WC run on HfZr2Al2N5 (space group R-3m, no. 166) finished: DOS within ~0.2 eV of E_F = 0.230 states/eV per atom
DFT-PBE run on wurtzite AlN (space group P63mc), +0.5% uniaxial strain along [0001] finished: calculated lowest direct band-gap energy E_dir = 4.189 eV; vs lab value: unstrained AlN (wurtzite, P63mc): band gap = 6.2 eV (300 K, direct)
DFT-r2SCAN run on LiFePO4 (space group I-4, no. 82), FM state finished: maximum spin magnetic moment on a single atom = 3.583 Bohr magnetons; vs lab value: LiFePO4 (olivine, Pnma): ordered moment = 3.93 μB (single crystal, for Fe, 10 K, single-crystal neutron diffraction)
DFT-PBE run on K6TaNbO16 (space group C2, no. 5) finished: cell volume per atom = 16.0 A^3/atom
DFT-PBE run on Sc2InGaO6 (space group R3, no. 146), -2.25% (0001) biaxial strain, out-of-plane dimension fixed (remark: doubtful) finished: hole effective mass (harmonic mean over directions) = 2.034 m0
vdW-DF2 run on HfZrNbS6 (space group P3m1) finished: DOS within ~0.2 eV of E_F = 0.293 states/eV per atom
DFT (LDA) run on SnSi5 (space group C2/m) (remark: doubtful: the gap is so narrow that the bands may be crossed or inverted) finished: calculated lowest direct band-gap energy E_dir = 0.144 eV
HSE06@PBE run on CuAu-ordered GaAlN2, +3% [001] uniaxial strain, lateral dimensions fixed finished: calculated band gap = 3.65 eV
DFT-PBE run on In2AlN3 (space group P3m1, no. 156) finished: C33 = 292.6 GPa, C44 = 52.31 GPa, Poisson's ratio ν_H in the Hill approximation = 0.303, H_V (empirical estimate) = 9.542 GPa, isotropic aggregate V_P = 6.199 km s⁻¹, transverse acoustic velocity v_T in polycrystalline form = 3.293 km s⁻¹
DFT-PBEsol run on MgZn3S3Te (space group P3m1), -1.5% uniaxial strain along [11-20] finished: a-axis length = 3.972 Å, unit cell dimension c = 13.01 Å, ρ_calc = 4.195 g cm⁻³, average nearest-neighbor distance = 2.371 Å, d_min(Zn–first shell) = 2.300 Å, longest Zn–neighbour distance in the first coordination sphere = 2.621 Å
PET-MAD-S 1.6+D3(BJ) (machine-learned potential) run on WSTe (space group R3m, no. 160) finished: cell volume per atom = 21.3 A^3/atom
DFT-PBEsol run on alpha-Fe finished: bulk modulus B = 224 GPa; vs lab value: bulk modulus = 164 GPa (alpha (bcc), powder, 298 K, X-ray diffraction in diamond anvil cell)